1. HfV2Ni9 in P4/mmm, tetragonal: r²SCAN largest local spin moment inside an integration sphere 1.15 μ_B
2. L21 Ru2CrSn: r²SCAN largest local spin moment inside an integration sphere 2.57 μ_B
3. SrCoCl4 in I4_1/a, tetragonal: r2SCAN+U+rVV10 largest local spin moment inside an integration sphere 2.62 μ_B
4. Lu5Os2O12 in C2/m: r²SCAN largest local spin moment inside an integration sphere 0.70 μ_B
5. NbCo in Pnma, orthorhombic: r²SCAN largest local spin moment inside an integration sphere 1.12 μ_B, stabilization energy of the best altermagnetic state over the best competing magnetic state -36 meV per magnetic atom
6. Mn8Ga4CN3 in P-3m1, trigonal: r²SCAN largest local spin moment inside an integration sphere 3.04 μ_B
7. ZnMnF4 in C2/c, monoclinic: r2SCAN+U largest local spin moment inside an integration sphere 4.26 μ_B, average spin splitting in the highest 1 eV of occupied states 0.076 eV, avg. spin splitting (CBM to CBM + 1 eV) 0.019 eV, stabilization energy of the best altermagnetic state over the best competing magnetic state -0.1 meV per magnetic atom
8. Ba4Mn3O10 in Cmce, orthorhombic: r2SCAN+U largest local spin moment inside an integration sphere 2.55 μ_B, average spin splitting in the highest 1 eV of occupied states 0.007 eV, avg. spin splitting (CBM to CBM + 1 eV) 0.002 eV, stabilization energy of the best altermagnetic state over the best competing magnetic state -0.1 meV per magnetic atom; vs observed: ordered moment 2.23 μB (orthorhombic, zigzag chains of face-sharing trimers, powder, for Mn, neutron diffraction)
9. YTi in Pbcm: r²SCAN largest local spin moment inside an integration sphere 0.90 μ_B, stabilization energy of the best altermagnetic state over the best competing magnetic state -25 meV per magnetic atom
10. La3Co4Si4 in I-43m: r²SCAN largest local spin moment inside an integration sphere 0.96 μ_B, stabilization energy of the best altermagnetic state over the best competing magnetic state -61 meV per magnetic atom
11. AgRhTeO6 in P-31c, trigonal: r²SCAN largest local spin moment inside an integration sphere 0.49 μ_B
12. Cs2TaI4Br2 in C2/m, monoclinic: r2SCAN+rVV10 largest local spin moment inside an integration sphere 0.58 μ_B